| Formula | Space group | Case | Method | Remark | Highest optical phonon frequency at Γ [1/cm] | observed |
|---|---|---|---|---|---|---|
| PbGe2SSeTe | I4mm | same cell size and shape as Sn2PbSSeTe | r²SCAN | without LO-TO splitting | 269 | - |
| CSe | #62 | external pressure of 1.5 GPa | rVV10 | without LO-TO splitting | 978 | - |
| Nb$_{3}$CN$_{2}$ | #139 | - | PET-OMAD-S (machine-learned potential) | without LO-TO splitting | 688 | - |
| Hf2SnSSe5 | Cm | +3% uniaxial strain along [010], other dimensions held | r²SCAN+D3(BJ) | without LO-TO splitting | 285 | - |
| In$_{5}$NP$_{2}$As$_{2}$ | #160 | biaxially strained by -2.4% in the (0001) plane, cell otherwise fixed | GGA-PBEsol | without LO-TO splitting | 514 | - |
| CuCoP | #129 | - | PET-OMat-S (machine-learned potential) | without LO-TO splitting | 417 | - |
| Rb4OBrI | No. 107 | same cell size and shape as K4OBrI | r²SCAN | without LO-TO splitting | 279 | - |
| ZrTaRu$_{2}$ | #123 | - | HSE | without LO-TO splitting | 225 | - |
| Sc4Zr2Cr2ON | I4/mmm | - | r²SCAN | doubtful; without LO-TO splitting | 511 | - |
| TiPtCuAl | #216 | - | GGA-PBEsol | without LO-TO splitting | 286 | - |
| Li$_{2}$SnO$_{3}$ | #65 | uniaxially strained by +2.4% along [100] | GGA-PBEsol | without LO-TO splitting | 614 | - |
| Zr3GeO8 | I-42m | -2% biaxial strain in the (110) plane | GGA-PBEsol | without LO-TO splitting | 755 | - |
| Ca$_{2}$MgNBi | #123 | at the lattice parameters of Ca$_{2}$MgNSb | r²SCAN | without LO-TO splitting | 442 | - |
| Fe$_{2}$Co | #139 | external pressure of 4 GPa | GGA-PBEsol | without LO-TO splitting | 330 | - |
| ordered RbIBr$_{0.5}$Cl$_{0.5}$ | #8 | +2.25% shear, axes [001] and [010] | r²SCAN | without LO-TO splitting | 183 | - |
| Ag$_{4}$NiAu | #123 | at the lattice parameters of Rh$_{4}$NiAu | r²SCAN | without LO-TO splitting | 287 | - |
| WNb$_{2}$CN$_{2}$ | #38 | - | GGA-PBEsol | without LO-TO splitting | 651 | - |
| zinc blende GaN | - | external pressure of 4 GPa | r²SCAN | without LO-TO splitting | 566 | GaN (F-43m) at ambient pressure: highest zone-centre phonon = 552 cm⁻¹ |
| ZrAl3-type Pd$_{3}$In | #139 | ε$_{biax}$ = -2% in the (100) plane | PET-MAD-S 1.6 (machine-learned potential) | without LO-TO splitting | 209 | - |
| Ca2HfZrSbP3 | Pm | - | GGA-PBEsol | without LO-TO splitting | 319 | - |
| Al$_{2}$W$_{5}$ | #166 | - | r²SCAN | without LO-TO splitting | 324 | - |
| Rb$_{2}$CuBi | #63 | - | r²SCAN | without LO-TO splitting | 217 | - |
| MgWF$_{6}$ | #225 | - | PET-MAD-S 1.6 (machine-learned potential) | without LO-TO splitting | 679 | - |
| ZrIr$_{2}$Zn | #123 | - | GGA-PBEsol | without LO-TO splitting | 225 | - |